Ni₁₇SmTm (R3m) by GGA-PBE => formation energy -0.2 eV/atom
YInO₃ (yttrium indium oxide) (R32) by GW (G₀W₀@PBE) => calculated E_gap 4.0 eV; vs measured: YInO3 (P63cm): band gap = 3.8 eV (powder, diffuse reflectance edge)
ordered Ge₀.₅Si₂.₅N₄ (I4̄), under biaxial strain of +4.5% in the (100) plane by r²SCAN (remark: doubtful) => directionally averaged hole effective mass (harmonic mean) 1.395 m0
CrMo₂Ta₃N₆ (C2/m) by PET-OMat-S (machine-learned potential) (remark: without LO-TO splitting) => maximum zone-center phonon frequency (no LO-TO splitting) 621 cm^-1
ordered W₀.₅Mo₀.₅SSe (P3m1), under biaxial strain of -1% in the (0001) plane by PET-OMat-S+D3(BJ) (machine-learned potential) => E_strain 2.833 meV per atom, mean in-plane normal stress in the tension-positive convention -2.482 GPa
chalcopyrite ZnSiAs2 (I-42d) by GGA-PBEsol => average volume per atom 21 Å3/atom
MnBaPSb (I4/mmm) by GGA-PBE => calculated E_gap 0.0 eV
V₂NiS₄ (C2/m), +2.25% shear deformation between [100] and [010] by GGA-PBE => calculated E_gap 0.0 eV
18R-zinc sulfide (R3m) by LDA => calculated E_gap 2.4 eV; vs measured: ZnS (sphalerite, F-43m): band gap = 3.6 eV (at Γ)
Ca₃TiCBi₂ (P6̄m2) by GGA-PBE => density 5.414 g cm⁻³, nearest-neighbor distance averaged over all atoms 2.756 Å, lattice parameter along the a axis 3.733 Å, unit-cell parameter c 15.20 Å, ⟨d⟩ from the Bi site to its 6 NNs 3.316 Å
Sr₂NBr (strontium nitride bromide) (R3̄m), using the Sr₂NCl cell parameters by GGA-PBE => lowest Γ-point phonon frequency excluding acoustic modes (imaginary reported as negative) 91.48 cm^-1, one-third of the trace of the high-frequency dielectric tensor 5.097, zero-frequency electronic refractive index (directional average) 2.258
SnSi3 (P3m1) by GGA-PBE => average volume per atom 24 Å3/atom
Zn₃S₂Se (Cc), under uniaxial strain of -2.4% in the [100] direction by LDA => average volume per atom 19 Å3/atom
SnP₂S₆, 2D sheet by GGA-PBE => ionisation energy 6.3 eV
In4GaAlN6 (Cm), -1.2% uniaxial strain along [100] by r²SCAN => longest Ga bond length in the first coordination shell 1.969 Å, mean ε_trans 0.355 %
TiMoCN (P3m1) by GGA-PBEsol => density of states within about 0.2 eV of the Fermi energy 0.882 states/eV per atom, Fermi velocity averaged over the Fermi surface 2.610 10⁵ m/s
Zn2SnGeO6 (R3), -0.8% biaxial strain in the (0001) plane by rigid-ion Morse (force field) => E_strain 1.664 meV per atom, mean in-plane normal stress in the tension-positive convention -3.279 GPa
B₂NP (R3m) by GGA-PBEsol => lowest Γ-point phonon frequency excluding acoustic modes (imaginary reported as negative) 289.5 cm^-1
MnCrB₄ (Pmmm) by GGA-PBE (remark: not the ground state) => density of states within about 0.4 eV of the Fermi energy 0.509 states/eV per atom, spin polarisation near the Fermi level 23.09 %, highest spin magnetic moment among all atomic sites 1.846 μ_B
CdPbSSe (P3m1) by GGA-PBEsol => formation energy -0.4 eV/atom
VN (P63/mmc) by LAK => average volume per atom 9 Å3/atom; vs measured: VN (Fm-3m): volume = 8.82 Å³/atom (293 K, diffraction)
Re₂AuCuO₈ (I4̄) by GGA-PBEsol (remark: doubtful) => directionally averaged hole effective mass (harmonic mean) 2.737 m0
GeSb₂S₄, 2D sheet by PBE+D2 (remark: doubtful: it includes the strain energy of another functional's geometry) => formation energy -0.2 eV/atom
alpha-Ti (P63/mmc), +2.4% biaxial strain in the (0001) plane, other dimensions held by PET-MAD-S 1.6 (machine-learned potential) (remark: without LO-TO splitting) => maximum zone-center phonon frequency (no LO-TO splitting) 178 cm^-1